DFT results

When CaCoCu₂O₄ (P4/mmm, No. 123) is calculated with HSE06 (remark: doubtful: the cells may be in different spin or electronic states, so their differences needn't come from the stated change), the maximum site-projected spin moment is 2.635 μB. We ran PBEsol on CaMnF$_6$ (R-3) (ε_[0001] = -3%, uniaxial) and found that its maximum site-projected spin moment is 2.477 μB, its total energy per atom referenced to zero strain is 1.180 meV/atom and its axial stress under uniaxial loading (tensile positive) is -0.741 GPa. We ran HISS on ZnRhF$_6$ (R-3) ((0001)-plane biaxial strain: +2.4%) and found that its maximum site-projected spin moment is 0.720 μB, its total energy per atom referenced to zero strain is 1.492 meV/atom and its ⟨σ$_∥$⟩ (tension positive) is 0.775 GPa. When WCu$_5$ (R32) is calculated with vdW-DF-cx, the maximum site-projected spin moment is 0.000 μB. When CoZnSn$_2$O$_6$ (R3) is calculated with r2SCAN+rVV10, the maximum site-projected spin moment is 2.629 μB. We ran r2SCAN+rVV10 on BaCrF$_6$ (R-3m) ((0001)-plane biaxial strain: -1%) and found that its maximum site-projected spin moment is 1.778 μB, its total energy per atom referenced to zero strain is 1.307 meV/atom and its ⟨σ$_∥$⟩ (tension positive) is -1.673 GPa. When CuSiO$_3$ (Pmma) ((001)-plane biaxial strain: +1%) is calculated with r2SCAN+D3(BJ) (remark: not the ground state), the maximum site-projected spin moment is 0.723 μB, the total energy per atom referenced to zero strain is 1.306 meV/atom and the ⟨σ$_∥$⟩ (tension positive) is 1.848 GPa. Measurements on Dy2O2Se (P-3m1) find an ordered moment of 9 μB (for Dy, 1.5 K). We ran HSE03 on Dy2O2Se (P-3m1) and found that its maximum site-projected spin moment is 4.911 μB. When CdHg$_2$MnS$_4$ (Cm) is calculated with r2SCAN (remark: not the ground state), the maximum site-projected spin moment is 4.372 μB. When BaNiZnF$_6$ (P312) is calculated with PBEsol, the maximum site-projected spin moment is 1.674 μB. We ran MS-PBEl on LiFeF6 (R-3) (+1.8% shear strain between [0001] and [11-20]) and found that its maximum site-projected spin moment is 2.307 μB. As measured, unstrained NiMoO4 (C2/m) has an ordered moment of 1.45 μB (for Ni, 1.5 K, neutron powder diffraction). We ran r2SCAN+rVV10 on wolframite-type NiMoO$_4$ ((010)-plane biaxial strain: -2%) (remark: not the ground state) and found that its maximum site-projected spin moment is 1.656 μB. When BaSrCrTaO$_6$ (F-43m) (P = 6 GPa) is calculated with mBJ (remark: not the ground state), the maximum site-projected spin moment is 2.692 μB. As measured, unstrained FeC2N2S2 (C2/m) has an ordered moment of 4.95 μB (for Fe, 10 K, neutron powder diffraction). When FeC$_2$N$_2$S$_2$ (C2/m) (ε_[100] = +1.5%, uniaxial) is calculated with r2SCAN+rVV10 (remark: not the ground state), the maximum site-projected spin moment is 3.402 μB, the total energy per atom referenced to zero strain is 1.401 meV/atom and the axial stress under uniaxial loading (tensile positive) is 1.869 GPa. When SrTiF$_5$ (C2/c) (P = 4.5 GPa) is calculated with r2SCAN+D3(BJ), the maximum site-projected spin moment is 0.743 μB. When CaRuO$_4$ (I4$_1$/a) (+1% biaxial (001) strain at constant perpendicular cell length) is calculated with r2SCAN+rVV10, the maximum site-projected spin moment is 0.905 μB, the total energy per atom referenced to zero strain is 1.767 meV/atom and the ⟨σ$_∥$⟩ (tension positive) is 2.175 GPa. When SrMoF6 (I4/m) (-1% uniaxial strain along [110]) is calculated with HSE06, the maximum site-projected spin moment is 1.735 μB. When Ca$_5$VO$_6$ (C2/m) (ε_[010] = +1%, uniaxial) is calculated with PBEsol (remark: not the ground state), the maximum site-projected spin moment is 2.245 μB, the total energy per atom referenced to zero strain is 0.765 meV/atom and the axial stress under uniaxial loading (tensile positive) is 1.925 GPa. Measurements on MnTe (hexagonal NiAs type, P63/mmc) find an ordered moment of 4.8 μB (for Mn, neutron diffraction). We ran DD-RSH-CAM on MnTe (Cmc2$_1$) and found that its maximum site-projected spin moment is 4.632 μB. When CsGdS2 (P63/mmc) is calculated with PBEsol, the maximum site-projected spin moment is 6.892 μB. We ran HISS on TmAgSe$_2$ (P-42$_1$m) and found that its maximum site-projected spin moment is 1.980 μB. When NiRhF$_6$ (R-3) (in the unit cell of ZnRhF$_6$) is calculated with OFR2, the maximum site-projected spin moment is 1.733 μB. When VSeBr (P21/m) (at 4 GPa) is calculated with LDA (remark: doubtful: it relaxed to a cell whose proportions differ from the given one's by over 8%), the maximum site-projected spin moment is 0.000 μB. As measured, unstrained Mn2GeS4 (orthorhombic, Pnma) has an ordered moment of 4.7 μB (for Mn, 4.2 K). When Mn$_2$GeS$_4$ (I-42m) (in the unit cell of Mn$_2$GeSe$_4$) is calculated with PBEsol+U, the maximum site-projected spin moment is 4.449 μB.